First-principles data

At the r²SCAN+rVV10 level, RbSc(SeO3)2 (space group P63mc) shows a volume of 16 Å³ per atom. When it is measured, the volume is 16.57 Å³/atom (298 K, diffraction). At the vdW-DF2 level, nickel orthotellurate (space group R3) shows a volume of 11 Å³ per atom. Measurements on it find a volume of 10.37 Å³/atom (292 K, diffraction). At the r²SCAN level, K2Au2SnS4 (space group P-1) shows a volume of 28 Å³ per atom. Measurements on it find a volume of 26.85 Å³/atom (diffraction). At the r²SCANh level, AgBiP2Se6 (space group R-3) shows a volume of 27 Å³ per atom. Measurements on it find a volume of 25.30 Å³/atom (293 K, diffraction). According to rev-vdW-DF2, GdPt (space group Pnma) has a volume of 22 Å³ per atom. Experimentally, it has a volume of 22.25 Å³/atom (diffraction). According to vdW-DF-cx, KAsSe2 (space group Cc) has a volume of 30 Å³ per atom. When KAsSe2 (P1) is measured, the volume is 30.79 Å³/atom (diffraction). According to SCAN, hcp erbium metal has a volume of 30 Å³ per atom. Experiment gives it a volume of 30.50 Å³/atom (43 K, diffraction). At the revPBE level, NaTl-type LiIn shows a volume of 21 Å³ per atom. As measured, it has a volume of 19.53 Å³/atom (diffraction). According to r²SCANh, Cs2Sb (space group Pnma) has a volume of 49 Å³ per atom. When it is measured, the volume is 46.27 Å³/atom (diffraction). According to vdW-DF-cx, KY(TeO3)2 (space group Pnma) has a volume of 17 Å³ per atom. Measurements on KY(TeO3)2 (Pnma) find a volume of 17.39 Å³/atom (298 K, diffraction). According to HSE, C12A7 (space group I-4) has a volume of 15 Å³ per atom. According to vdW-DF3-opt2, monoclinic diboron trisulfide has a volume of 19 Å³ per atom. In the lab, B2S3 (P21/c) shows a volume of 20.04 Å³/atom (diffraction). At the HSE06+D3 level, cadmium tetraphosphide (space group P21/c) shows a volume of 20 Å³ per atom. In the lab, it shows a volume of 20.67 Å³/atom (diffraction). According to r²SCAN+D4, fcc elemental silver has a volume of 17 Å³ per atom. When it is measured, the volume is 16.87 Å³/atom (diffraction). At the GGA-PBEsol level, antimony sulfobromide (space group Pnma) shows a volume of 26 Å³ per atom. As measured, it has a volume of 26.18 Å³/atom (diffraction). According to optB88-vdW, potassium triborate (space group P21/c) has a volume of 12 Å³ per atom. At the r²SCANh level, cubic Laves phase GdFe2 shows a volume of 17 Å³ per atom. According to GGA-PBE, Zr2Co (space group I4/mcm) has a volume of 18 Å³ per atom. When it is measured, the volume is 18.62 Å³/atom (diffraction). According to LDA, YAuGe (space group P63mc) has a volume of 20 Å³ per atom. Measurements on YAuGe (P63mc) find a volume of 20.52 Å³/atom (diffraction). According to HSEsol, B3 beryllium sulphide has a volume of 14 Å³ per atom. According to RPBE, chiolite Na5Al3F14 has a volume of 13 Å³ per atom. Measurements on it find a volume of 11.63 Å³/atom (diffraction). According to r²SCAN+rVV10, thallium(I) selenate (space group Pnma) has a volume of 18 Å³ per atom. In the lab, it shows a volume of 18.91 Å³/atom (diffraction). At the r²SCAN level, bismuth zinc oxyborate (space group Pba2) shows a volume of 12 Å³ per atom. In experiments on it, the volume is 12.13 Å³/atom (293 K, diffraction). According to r²SCAN+D3, B31 rhodium germanide has a volume of 15 Å³ per atom. In experiments on it, the volume is 15.01 Å³/atom (diffraction). At the OFR2 level, rock-salt silver(I) fluoride shows a volume of 15 Å³ per atom. In experiments on AgF (Fm-3m), the volume is 14.89 Å³/atom (diffraction). At the LDA level, Li2SO4·H2O (space group P21) shows a volume of 10 Å³ per atom. As measured, Li2SO4·H2O (P21) has a volume of 10.33 Å³/atom (diffraction). At the optB88-vdW level, thulium sesquisulfide (space group Ia-3) shows a volume of 24 Å³ per atom. Measurements on Tm2S3 (Ia-3) find a volume of 24.35 Å³/atom (diffraction). According to GGA-PBE, cobalt monoboride (space group Pnma) has a volume of 8 Å³ per atom. Experiment gives CoB (Pnma) a volume of 7.86 Å³/atom (diffraction). According to r²SCAN0, Cu3SbSe4 (space group I-42m) has a volume of 23 Å³ per atom. In the lab, it shows a volume of 22.59 Å³/atom (diffraction). At the LAK level, rhombohedral Bi2Te3 (space group R-3m) shows a volume of 39 Å³ per atom. When Bi2Te3 (R-3m) is measured, the volume is 33.87 Å³/atom (diffraction). According to SCAN, antimony arsenide (space group R3m) has a volume of 25 Å³ per atom. Measurements on SbAs (R-3m) find a volume of 25.35 Å³/atom (diffraction). At the vdW-DF3-opt2 level, indium(III) hydroxide (space group R-3) shows a volume of 9 Å³ per atom.